| compound | space group | system | method | remark | volume [Å³ per atom] | observed |
|---|---|---|---|---|---|---|
| YPdP | F-43m | - | PET-MAD-S 1.6+D3(BJ) (machine-learned potential) | - | 20.2 | - |
| VPt3 | Pm-3m | -1% uniaxial strain along [111] | HSE06 hybrid DFT | - | 14.8 | unstrained VPt3 (Pm-3m): volume = 14.49 Å³/atom (diffraction) |
| Pt5Au | P4/mmm | biaxially strained by +2.4% in the (001) plane | BEEF-vdW | - | 16.5 | - |
| WCo | P4/mmm | - | r2SCAN meta-GGA | - | 12.9 | - |
| CaAuAgGe2 | I-4m2 | - | r2SCAN+rVV10 | - | 20.0 | - |
| K2SeO3 | P-3m1 | - | r2SCAN+D3(BJ) | - | 18.6 | - |
| Nb5W | C2/m | - | r2SCAN+D3(BJ) | - | 17.3 | - |
| ScLuTe3 | Cmc21 | - | rVV10 | - | 32.6 | - |
| Hg2GeSiAs4 | I-4 | - | HSE06 hybrid DFT | - | 24.7 | - |
| ScV2Al4 | I4/mmm | - | WC | - | 15.7 | - |
| cubic MnZrF6 | - | biaxially strained by +1% in the (001) plane | r2SCAN+rVV10 | - | 17.6 | - |
| YScGa2N4 | P4/mmm | - | rVV10 | - | 12.1 | - |
| Ca2SeTe | R-3m | - | DFT (PBEsol) | - | 28.1 | - |
| CsAuO2 | C2/m | - | DFT (PBEsol) | - | 20.3 | - |
| PbMg2SeTe2 | Cm | - | r2SCAN meta-GGA | - | 34.8 | - |
| Cs2Sr2SbAs | P4mm | - | DFT (PBEsol) | - | 43.1 | - |
| MgAgGaSe3 | Cm | - | DFT (PBEsol) | - | 25.0 | - |
| KRbRuO2Cl4 | I-4m2 | - | AM05 | - | 25.6 | - |
| LaCuGa2Al4 | P4/mmm | - | DFT (PBEsol) | - | 18.2 | - |
| InSbO4 | I-4 | - | DFT (PBEsol) | doubtful: it relaxed to a cell whose proportions differ from the given one's by over 8% | 21.9 | - |
| TaMo5 | P2/m | uniaxial strain ε = -1% along [100] | r2SCAN meta-GGA | - | 15.9 | - |
| NiCu3In2 | P-3m1 | - | AM05 | - | 14.1 | - |
| Zr2Sn | I4/mmm | - | DFT (PBEsol) | - | 21.8 | - |
| Ga3PAs2 | Imm2 | - | GFN1-xTB (tight binding) | - | 23.5 | - |